crystal; symmetry; case; theory; remark; result; experiment
monoclinic CdMg2S3; Cc, monoclinic; -; r2SCAN+D3(BJ); -; volume per atom 23 Å3/atom; -
hexagonal Ga2Zr6P; P-62m, hexagonal; -; PET-MAD-S 1.6 (machine-learned potential); -; lowest optical-branch frequency at the BZ center (negative for an imaginary mode) 72.57 cm^-1; -
tetragonal RhZr2Mg; P4mm, tetragonal; under 1.5 GPa pressure; MS0; -; volume per atom 19 Å3/atom; -
trigonal CdSnS2; P-3m1, trigonal; in the unit cell of SnHgS2; PBEsol; -; "D(E) averaged from about 0.2 eV below to about 0.2 eV above EF 0.200 states/eV per atom; average Fermi velocity 4.231 10⁵ m/s"; -
tetragonal Al2InYN4; I-4, tetragonal; +1.5% biaxial strain parallel to (001); PET-OMAD-S+D3(BJ) (machine-learned potential); without LO-TO splitting; top zone-centre optical mode 682 cm^-1; -
LiFeSn2O6; R3; -; PBEsol+DMFT; not the ground state; calculated band gap Eg 3.1 eV; -
orthorhombic Mo2ReNbSe8; Pmm2, orthorhombic; +3% biaxial strain parallel to (010); rVV10; -; lowest optical-branch frequency at the BZ center (negative for an imaginary mode) 21.18 cm^-1; -
orthorhombic VSi2; Fddd, orthorhombic; -1% biaxial strain parallel to (100); r²SCAN; -; "maximum distance from V to its first-shell neighbors 2.669 Å; strain component in the direction normal to (100) 0.348 %"; -
L21 FeCo2Si; -; -; r2SCAN+SOC; -; "D(E) averaged from about 0.2 eV below to about 0.2 eV above EF 0.207 states/eV per atom; highest spin moment of any atom 3.092 μ_B; largest absolute orbital contribution to an atom's magnetic moment 0.038 μ_B"; ordered moment 2.6 μB (L2_1 full Heusler, for Fe, 300 K, XMCD at L2)
tetragonal Zn2CdS3; I-4m2, tetragonal; +3% biaxial strain parallel to (001); vdW-DF-cx; -; "strain energy 7.573 meV per atom; average in-plane stress (tensile positive) 1.863 GPa"; -
La2InGe3Al4; Amm2; -; r²SCAN; -; lowest optical-branch frequency at the BZ center (negative for an imaginary mode) 54.79 cm^-1; -
Zn2SiO4; I-42m; -0.5% uniaxial strain along [001]; r²SCAN; -; volume per atom 12 Å3/atom; unstrained Zn2SiO4 (R-3): volume 12.46 Å³/atom (diffraction)